Simulation summary

C3 Si2 Ti1 (space group P3m1), -2% uniaxial strain parallel to [0001] | PET-OMat-S (machine-learned potential) | volume 11.3 Å³/atom
RuCu3 (space group P-6m2) | GGA-PBEsol | elastic constant C33 327.9 GPa | elastic constant C44 57.67 GPa | free-carrier plasma energy averaged over all directions 6.676 eV | ħω_p,ab 7.275 eV | Drude plasma frequency for light polarized along c 5.278 eV | direction-averaged ρλ 6.442 10⁻¹⁶ Ω m²
Al2 Ga1 In1 P4 (space group Pmm2) | rev-vdW-DF2 | theoretical Eg 1.56 eV
Cd3 Mg2 S1 Te4 (space group R3m) | SevenNet-l3i5 (machine-learned potential) | lowest zone-centre optic mode frequency (negative when imaginary) 22.04 1/cm
Lu1 Os1 Si3 (space group I4mm), cell parameters taken from LaOsSi3 | revTPSS | theoretical Eg 0.00 eV
Al3 Bi2 O6 Sb1 (space group C2/m) | HSE | theoretical Eg 0.00 eV
Ba1 Co1 Ni1 O6 Sr1 (space group F-43m) | AM05 | volume 11.3 Å³/atom
tetragonal zircon bismuth orthovanadate, (001) plane strained biaxially by +2.25%, remaining dimensions unchanged | HISS (remark: without LO-TO splitting) | highest Γ-point phonon frequency 911 1/cm [expt.: unstrained BiVO4 (I41/amd): highest zone-centre phonon = 858 cm⁻¹ (Raman)]
VS2 (space group R3m), -1.2% uniaxial strain along [1-100] | PBEsol+DMFT | largest persistent d-electron local moment in the paramagnet 0.447 Bohr magnetons | highest instantaneous on-site magnetic moment of the d electrons 1.803 Bohr magnetons | quasiparticle mass enhancement 1.459
Al3 P5 Sb2 (space group I-4m2), at 3 GPa | GGA-PBEsol | D(E) averaged from about 0.2 eV below to about 0.2 eV above EF 0.146 states/eV per atom
Ti3Ir2Pt (space group P4/mmm), +2.4% biaxial strain in the (001) plane, other dimensions held | PET-OMAD-S (machine-learned potential) | lowest zone-centre optic mode frequency (negative when imaginary) 53.00 1/cm
Bi1 Cd2 O6 Sb1 (space group R-3) | DFT-LDA (remark: without LO-TO splitting) | highest Γ-point phonon frequency 619 1/cm
In3 Sb1 Te6 Y2 (space group Cm) | HSE | theoretical Eg 0.82 eV
Ca2 Co3 Fe1 Si4 (space group C222) | HSE | D(E) averaged from about 0.4 eV below to about 0.4 eV above EF 0.287 states/eV per atom | highest zone-center phonon frequency of the computed cell 429.2 1/cm | ΔH_mix relative to CaFe2Si2 (I4/mmm) and CaCo2Si2 (I4/mmm) 87.44 meV/atom
ZnIn2Se4 (zinc indium selenide) (space group P-42m) | r²SCAN+D4 | conduction-band effective mass 0.15 m_e
Au4 Zn3 (space group I4/mmm) | PET-OMat-S (machine-learned potential) | lowest zone-centre optic mode frequency (negative when imaginary) 31.67 1/cm
Hf1 S1 Se1 (space group P3m1), (0001) in-plane biaxial strain of -1% | r²SCAN+D3(BJ) (remark: without LO-TO splitting) | highest Γ-point phonon frequency 328 1/cm
Cl2 H1 Na3 (space group P-3m1) | RPA@r²SCAN | formation energy -1.51 eV atom⁻¹
La3YS8 (space group P1) | r²SCAN | volume 25.7 Å³/atom
Mg1 O8 S2 Sr1 (space group R-3), (0001) in-plane biaxial strain of -1.5% | HSE | theoretical Eg 8.22 eV
Cu1 Ni1 Pd6 Zn4 (space group I4/mmm) | r²SCAN (remark: doubtful: a missing or small moment may come from starting with too little spin, or none) | formation energy -0.42 eV atom⁻¹
As4 In2 Mg1 Sn1 (space group I-42m) | PBE0+SOC | theoretical minimum direct energy gap 1.342 eV | Hill shear modulus 27.88 GPa | isotropic Young's modulus in the Voigt–Reuss–Hill (VRH) scheme 71.85 GPa | elastic constant C11 81.23 GPa | elastic constant C12 44.17 GPa | elastic constant C13 44.58 GPa
AuRhTe2 (space group R-3m) | r²SCAN | volume 27.0 Å³/atom
VTaC (space group R3m) | SevenNet-l3i5 (machine-learned potential) (remark: doubtful: the cell is unstable against strain in DFT) | Hill shear modulus 61.56 GPa | isotropic Young's modulus in the Voigt–Reuss–Hill (VRH) scheme 168.7 GPa | elastic constant C11 335.4 GPa | elastic constant C12 187.2 GPa | elastic constant C13 160.5 GPa | elastic constant C33 279.7 GPa
NbOI2 (space group C2/m) | GGA-PBEsol (remark: doubtful: it includes the strain energy of another functional's geometry) | formation energy -1.48 eV atom⁻¹
Au2 Si2 Y1 (space group I4/mmm) | GGA-PBEsol | volume 18.0 Å³/atom
In1 Sc2 Te2 Y1 (space group P4mm), (001) in-plane biaxial strain of -0.8% | HSE | D(E) averaged from about 0.2 eV below to about 0.2 eV above EF 0.703 states/eV per atom
Ag1 Ca1 Cu1 Si2 (space group I-4m2), at 6 GPa | HISS | D(E) averaged from about 0.2 eV below to about 0.2 eV above EF 0.229 states/eV per atom
Mn1 Ni5 (space group Cmmm), cell parameters taken from TaNi5 | OFR2 | net spin moment 1.11 μ_B/atom
orthorhombic tungsten phosphide, (010) in-plane biaxial strain of -2% | r²SCAN | lowest zone-centre optic mode frequency (negative when imaginary) 134.4 1/cm
SnSe (tin(II) selenide) (space group Fmm2), at 2 GPa | r²SCAN+rVV10 | volume 26.8 Å³/atom [expt.: SnSe (Fm-3m) at ambient pressure: volume = 27.27 Å³/atom (diffraction)]
Co3Pt6Cu2Ni (space group C2/m) | r²SCAN | formation energy -0.10 eV atom⁻¹